When Fe10B3 (C2/c) is calculated with DFT (r2SCAN), the density is 7.44 g/cm³, the energy above competing phases is 59 meV/atom, the cohesive energy is 5.13 eV/atom and the states at Fermi level is 0.41 per eV per atom.
We ran DFT (r2SCAN) on Ta2CN (P6_3/mmc) and found that its shear modulus is 205 GPa and its Young's modulus is 512 GPa.
We ran DFT (r2SCAN) on ZrFe3F13 (R-3m) and found that its volume is 15.2 Å³ per atom.
When AgLuF4 (I41/amd) is calculated with r2SCAN+rVV10, the formation energy is -3.30 eV per atom.
When LiSiBO4 (Pc) is calculated with DFT (PBE), the volume is 9.7 Å³ per atom. As measured, LiSiBO4 (I-4) has a volume of 9.29 Å³/atom (diffraction).
When ordered Rb0.5Na0.5F (P4/mmm) is calculated with DFT (r2SCAN), the formation energy is -2.81 eV per atom.
When Ca2LuN2 (P63/mmc) is calculated with DFT (r2SCAN), the volume is 19.2 Å³ per atom.
We ran DFT (r2SCAN) on NiCoO(PO4) (C2/c) and found that its formation energy is -1.75 eV per atom.